Computed values

V3Mn (P4/mmm) was studied in HSE, where its DOS within ~0.2 eV of EF equals 0.612 states/eV per atom, its mean Fermi speed equals 5.594 10⁵ m/s, its polycrystalline shear modulus in the Voigt-Reuss-Hill approximation equals 89.91 GPa, its E_VRH equals 239.1 GPa, its elastic tensor component C11 equals 406.3 GPa and its elastic tensor component C12 equals 188.3 GPa.
Zr3S5Te (P3m1) was studied in LDA+SOC, where its DOS within ~0.2 eV of EF equals 0.208 states/eV per atom.
Within DFT-LDA, TaHf3C2N2 (P4/mmm) (on the lattice of Hf3ZrC2N2) is found to have a DOS within ~0.2 eV of EF of 0.294 states/eV per atom.
Ni2GaAl (P4/mmm) was studied in GGA-PBEsol, where its DOS within ~0.2 eV of EF equals 0.404 states/eV per atom, its mean Fermi speed equals 7.011 10⁵ m/s, its polycrystalline shear modulus in the Voigt-Reuss-Hill approximation equals 63.69 GPa, its E_VRH equals 170.5 GPa, its elastic tensor component C11 equals 211.7 GPa and its elastic tensor component C12 equals 157.7 GPa.
Within HISS, full-Heusler GaMnCo2 (+4.5% uniaxial strain along [111]) is found to have a DOS within ~0.2 eV of EF of 0.228 states/eV per atom, a DOS spin polarization near EF of -0.48 % and a maximum local spin moment of 4.251 μB. As measured, unstrained GaMnCo2 (L21, Fm-3m) has an ordered moment of 3 μB (for Mn).
GaNi4Nb (C2/m) was studied in r²SCAN-L, where its DOS within ~0.2 eV of EF equals 0.683 states/eV per atom.
Within AM05, Mo2B3 (Imm2) is found to have a DOS within ~0.2 eV of EF of 0.335 states/eV per atom.
α-titanium (P63/mmc) (+2.4% biaxial strain in the (10-10) plane, other dimensions held) was studied in HSE, where its DOS within ~0.2 eV of EF equals 0.607 states/eV per atom, its mean Fermi speed equals 3.977 10⁵ m/s, its energy relative to the unstrained structure equals 17.78 meV atom⁻¹ and its mean in-plane normal stress in the tension-positive convention equals 6.600 GPa.
InHf3 (Pm-3n) was studied in r²SCAN, where its DOS within ~0.2 eV of EF equals 0.805 states/eV per atom, its polycrystalline shear modulus in the Voigt-Reuss-Hill approximation equals 62.64 GPa, its E_VRH equals 158.6 GPa, its elastic tensor component C11 equals 229.9 GPa, its elastic tensor component C12 equals 54.63 GPa and its elastic tensor component C44 equals 49.90 GPa.
Sc4PAs3 (Cmmm) was studied in GGA-PBEsol, where its DOS within ~0.2 eV of EF equals 0.139 states/eV per atom.
Within r²SCAN+rVV10, VWSe2Te2 (P3m1) is found to have a DOS within ~0.2 eV of EF of 0.119 states/eV per atom, a DOS spin polarization near EF of 9.48 % and a maximum local spin moment of 1.124 μB.
Within DFT-LDA, Al3Co2Sr (P6/mmm) (remark: doubtful) is found to have a DOS within ~0.2 eV of EF of 0.714 states/eV per atom.
Within vdW-DF, CoFeTiSi (F-43m) (+1.5% biaxial strain in the (001) plane) is found to have a DOS within ~0.2 eV of EF of 0.483 states/eV per atom, a mean Fermi speed of 2.181 10⁵ m/s, a DOS spin polarization near EF of 98.09 % and a maximum local spin moment of 0.603 μB.
Within HSEsol, hexagonal MnCoGe (P63/mmc) is found to have a DOS within ~0.2 eV of EF of 0.247 states/eV per atom, a DOS spin polarization near EF of -16.72 % and a maximum local spin moment of 3.886 μB. Experimentally, it has an ordered moment of 2.4 μB (hexagonal Ni2In-type, for Mn, NMR).
TiMoS3Se (Cm) was studied in HSE, where its DOS within ~0.2 eV of EF equals 0.427 states/eV per atom.
ZnCa4 (I4/m) (on the lattice of Sr4Zn) was studied in GGA-PBEsol, where its DOS within ~0.2 eV of EF equals 1.037 states/eV per atom.